AM05 run on niobium mononitride in P-3m1, Cl-for-N substitution (Cl_N), 1/18 substitution finished: density of states within about 0.4 eV of the Fermi level = 0.342 states/eV per atom
PBEsol run on GaAl2As3 in Imm2 finished: formation energy = -0.39 eV/atom
r²SCAN run on hcp palladium, (0001) facet, film 13.7 angstroms in thickness (remark: doubtful: it includes the strain energy of another functional's geometry) finished: surface energy = 1.39 J/m2 [experiment: Pd (fcc, Fm-3m): mean surface energy = 2.1 J/m²]
LDA run on NbSnS4 in P-3m1, In-for-Sn substitution (In_Sn), 1/4 substitution finished: density of states within about 0.4 eV of the Fermi level = 0.432 states/eV per atom
LDA run on Si4Ge3C in P3m1 finished: density of states within about 0.4 eV of the Fermi level = 0.134 states/eV per atom
PET-OMat-S+D3(BJ) (machine-learned potential) run on CdZn3S4 in P3m1, (11-20) surface, 9.8 Å film finished: surface energy = 0.57 J/m2
PBE0@PBE run on germanium oxide, film with its surfaces parallel to the (001) planes, about 11 Å thick, with selenium in place of the outermost oxygen finished: electron affinity = 4.36 eV
PBE run on Cs2H4AsPO8 in Pm finished: mean distance from As to its 4 nearest neighbours = 1.723 Å, mean distance from P to its 4 nearest neighbours = 1.561 Å
PBE run on IrPdGe in P4/nmm, (100) facet, film 9.7 angstroms in thickness finished: density of states within about 0.2 eV of the Fermi level = 0.620 states/eV per atom
r²SCAN run on HfTi2N3 in I4/mmm, (110) facet, film 6.5 angstroms in thickness (remark: doubtful: it includes the strain energy of another functional's geometry) finished: surface energy = 1.50 J/m2
PET-OMat-S+D3(BJ) (machine-learned potential) run on Sn3S5Se in Cm finished: bulk modulus = 35 GPa
LDA run on ordered Ge0.75Si0.25 in P63mc finished: volume = 21.2 Å³/atom
PBEsol run on CrTiHfN3 in I4mm finished: magnetic moment = 0.35 μB/atom
PBEsol run on PdSeS in P212121, (010) facet, film 5.8 angstroms in thickness finished: electron affinity = 4.65 eV
PBEsol run on YTaSi2 in Pmc21, (010) facet, film 5.3 angstroms in thickness finished: density of states within about 0.2 eV of the Fermi level = 0.881 states/eV per atom
PBEsol run on PbSiGe2 in R3m, (11-20) facet, film 8.3 angstroms in thickness finished: work function = 4.60 eV
LDA run on CoNiSi4 in R-3m finished: density of states within about 0.2 eV of the Fermi level = 0.185 states/eV per atom
PBE+D3(BJ) run on BiSbSeTe2 in R3m, two-dimensional (2D) nanosheet, 2L (remark: doubtful) finished: electron affinity = 4.56 eV
PBE0@PBE run on hexagonal La2O3 in P-3m1 (remark: doubtful) finished: calculated band gap = 6.54 eV [experiment: band gap = 5.4 eV (single crystal, optical absorption edge)]
SevenNet-l3i5 (machine-learned potential) run on HfCoNiSi2 in I-4m2 finished: bulk modulus = 200 GPa
r²SCAN+D3(BJ) run on indium(II) telluride in R3m, two-dimensional (2D) nanosheet, 2L finished: calculated smallest direct gap = 1.410 eV [experiment: InTe (P63/mmc): band gap = 2.1 eV (film, 1 layer, scanning tunnelling spectroscopy)]
PBEsol run on Ti3Zn3N in Fd-3m finished: formation energy = -0.81 eV/atom
LDA run on MgCo6P4 in P-6m2 finished: density of states within about 0.4 eV of the Fermi level = 0.592 states/eV per atom
LDA run on magnesia, Bi-for-Mg substitution (Bi_Mg), 6.25% Bi doping (remark: doubtful) finished: net spin moment of the cell = 0.001 μB, largest spin moment on one atom = 0.000 μB